Simulation summary

IrFe5 [#164] / Meep, on r2SCAN / image contrast of the mask's dense lines 92.9 % / mask's best-focus shift between two pitches 11.9 nm
Bi4In4K3 [#71] / phonons alone in PBEsol, at 300 K / electron λ_mfp(300 K) 6.6 nm
Y2Pb2O7 [#227], (110) surface / DFT (r2SCAN) / VBM depth below vacuum 6.0 eV
CuTl3Br6 [#14] / r2SCAN+rVV10 / ρ_calc 6.51 g/cm^3 / energy relative to competing phases 22 meV per atom / crystal binding energy relative to isolated atoms 2.72 eV atom⁻¹
InI2 [#52] / hybrid DFT (HSE06) / theoretical minimum vertical gap between the valence and conduction bands 2.83 eV / ρ_calc 4.33 g/cm^3 / energy relative to competing phases 7 meV per atom; vs experiment: density 4.71 g/cm³ (298 K)
InZnAsTe [#160] / DFT (r2SCAN) / largest principal value of the r2SCAN BTE lattice thermal conductivity tensor at 300 K 12.58 W/mK
V8Ru [I4/mmm] / DFT (r2SCAN) / cell volume per atom 13 Å^3/atom
Si2Se [#59] / hybrid DFT (HSE06) / theoretical minimum vertical gap between the valence and conduction bands 0.20 eV
Ba2CuSn3 [Fmmm] / DFT (r2SCAN) / cell volume per atom 33 Å^3/atom
SiS2 [#14] / r2SCAN+D4 / r2SCAN phonon thermal conductivity in the a direction at 300 K from Boltzmann transport theory 1.33 W/mK / BTE-calculated b-direction phonon thermal conductivity κ_ph at 300 K in r2SCAN 4.55 W/mK / c-axis phonon thermal conductivity κ_ph at T = 300 K (Boltzmann transport equation, r²SCAN meta-GGA) 7.96 W/mK / 4ph scattering rate Γ_4ph normalised by the total rate for heat-carrying modes at 300 K (BTE with r2SCAN force constants) 12.7 % / κ-weighted median phonon MFP (r2SCAN, BTE, 300 K) 19.2 nm / direction-averaged phonon thermal conductivity of the isotopically pure crystal at 300 K from the Boltzmann transport equation with r2SCAN 4.60 W/mK
Al12Mo [#204] / r2SCAN with the coupling to phonons / electronic heat capacity coefficient calculated with r2SCAN, after any correction for spin-orbit interaction 10.10 mJ/(mol K²)
Hf3GeN [#63] / r2SCAN+rVV10 / cell volume per atom 16 Å^3/atom
double perovskite BiLaSr2O6 / DFT (r2SCAN) / formation energy per atom -2.6 eV atom⁻¹
BiSc2Se [#166] / r2SCAN+rVV10 / intermediate-to-maximum principal plasma frequency ratio 1 / flat-surface solar absorptance 55 % / visible light transmission (VLT) at 10 nm film thickness 35 % / localized surface plasmon resonance quality factor −ε_1/ε_2 at 633 nm 0.00 / optical reflectivity at a wavelength of 633 nm 38 % / difference in %R between polarizations (λ = 633 nm) 10 points
AlZnSbTe [#25] / DFT (r2SCAN) / B_0 51 GPa
SnCdRb2Te4 [#121] / DFT (r2SCAN) / modulus of rigidity (G) 10 GPa / elastic modulus 26 GPa
AlFe2Nd [#51] / r2SCAN+rVV10 / modulus of rigidity (G) 48 GPa / elastic modulus 121 GPa
CeCrB2O6 [#148] / r2SCAN+U / modulus of rigidity (G) 59 GPa / elastic modulus 158 GPa
Zr2SiAs3 [#115] / DFT (r2SCAN) / cell volume per atom 19 Å^3/atom
FeNi4 [I4/m] / DFT (r2SCAN) / modulus of rigidity (G) 94 GPa / elastic modulus 246 GPa
SnCaSr [#62], temperature: 300, bands: hse06, carriers: electrons, doping: 19 / perturbation theory (r2SCAN) / AMSET input high-frequency relative permittivity 13.1
ZrCs2O3 [#63] / hybrid DFT (HSE06) / theoretical minimum vertical gap between the valence and conduction bands 5.40 eV
AlCdSbS [#160] / a fit to the RPA's screening (on r2SCAN's bands) / inverse range of the dielectric screening 1.16 Å⁻¹
Ca3Sb2 [#206] / hybrid DFT (HSE06) / cell volume per atom 39 Å^3/atom
In4S3 [#58], (010) surface / r2SCAN+rVV10 / surface formation energy 0.4 J/m^2
orthorhombic CdCu2GeS4 / r2SCAN+D4 / cell volume per atom 20 Å^3/atom; vs experiment: volume 19.85 Å³/atom (diffraction)
PdTe [#131] / DFT (r2SCAN) / cell volume per atom 27 Å^3/atom; vs experiment: PdTe (P63/mmc): volume 21.17 Å³/atom (diffraction)
ZnLaCa2 [#63], gap: HSE06 / Meep, on r2SCAN+rVV10 / mask's best-focus shift between two pitches 11.7 nm / image contrast of the mask's dense lines 95.2 %
Cu3Pd4 [#12], (100) surface / DFT (r2SCAN) / surface formation energy 1.7 J/m^2
Sr2CuFeO3S [P4/nmm], (001) surface / DFT (r2SCAN) / VBM depth below vacuum 2.7 eV
CoLa2Sr [#160] / DFT (r2SCAN) / cell volume per atom 37 Å^3/atom
Mg2Cd3TeS4 [I-4m2] / HSE06, with r2SCAN's spin-orbit correction / theoretical photodiode E_g 1.69 eV